compound  space group  case  method  remark  result  lab value
TlLa2BiO7  P4122, #91  -  HSE  -  theoretical band gap 1.38 eV  -
Na3Ga3SiSe8  P4/nbm, #125  -  r²SCAN  -  cell volume per atom 25.0 Å³ per atom  -
Ti6Al2O  Fm-3m, #225  -  r²SCAN  -  volumetric mass density 4.40 g/cm^3; signed distance to the hull of all other phases (positive above) 17 meV per atom; cohesive energy (E_coh) 5.14 eV per atom  -
K3Ni2TaO6  C2/m  -  r²SCAN+U  -  ΔHf -2.01 eV per atom  -
AgCr2F7  Pnma, #62  -  r²SCAN  -  ΔHf -2.72 eV per atom  -
Ba3TeO6  P-1, #2  -  HSE  -  theoretical band gap 5.20 eV  -
Lu2Y2C3  I-4, #82  -  HSE  -  theoretical band gap 1.12 eV  -
Sr2Ce2O5  Cmcm  -  r²SCANh  the magnetic order is undecided  magnetization M 0.22 Bohr magnetons per atom  -
Rb2CuTaTe2Se2  C2/c, #15  -  HSE  -  theoretical band gap 2.35 eV  -
Mn5Si3B  P63/mcm, #193  -  r²SCAN  -  cell volume per atom 11.4 Å³ per atom  -
SrPbCu16Be7Si7Te32  P-42m  -  HSEsol  -  ΔHf -0.27 eV per atom  -
LiGaSi2O6  P21/c  -  r²SCAN  -  cell volume per atom 10.1 Å³ per atom  volume = 10.08 Å³/atom (273 K, diffraction)
SrYTe2  R-3m, #166  -  r²SCAN  -  surface energy for the energetically favored orientation and termination 0.39 J m-2  -
Y4MnS7  Cm, #8  -  r²SCAN+rVV10  -  volumetric mass density 4.03 g/cm^3; signed distance to the hull of all other phases (positive above) 23 meV per atom; cohesive energy (E_coh) 5.71 eV per atom  Y4MnS7 (monoclinic, Y5S7 type, C2/m): density = 3.89 g/cm³ (directly measured density)
La4Ni2O9  P42/nnm, #134  -  r²SCAN+U  the magnetic order is undecided  magnetization M 0.13 Bohr magnetons per atom  -
NiCu2In5Sn  P3m1, #156  -  r²SCAN  -  ΔHf -0.11 eV per atom  -
W5O12F6  P1, #1  -  r²SCAN+rVV10  -  bulk modulus B0 29 GPa  -
V3Mn5Si16  Fmmm  -  r²SCAN  -  magnetization M 0.08 Bohr magnetons per atom  -
Ba2(O2)5  C2/m, #12  -  r²SCAN+rVV10  -  bulk modulus B0 37 GPa  -
Cs12(HF)(SH)6(SeH)4Te  Pm  -  derived from HSE06, and from the study of self-trapping (r²SCAN+rVV10, with the carrier's self-interaction removed), with any spin-orbit correction  -  theoretical bandgap with any SOC correction, minus the depth of the hole polaron level 2.30 eV  -
Li5CuCo3Si3O12  Pc, #7  -  r²SCAN+U  -  volumetric mass density 3.70 g/cm^3; signed distance to the hull of all other phases (positive above) 28 meV per atom  -
WSi2P4  P21/m, #11  (001) facet  r²SCAN  -  work function φ 5.23 eV  -
PmCuO2  R-3m, #166  -  HSE  4f levels left out  theoretical Eg^dir 3.86 eV; theoretical band gap with SOC 3.71 eV  -
MoRe2B  Cmcm, #63  (010) facet  GGA-PBEsol  -  surface energy γ 3.20 J m-2  -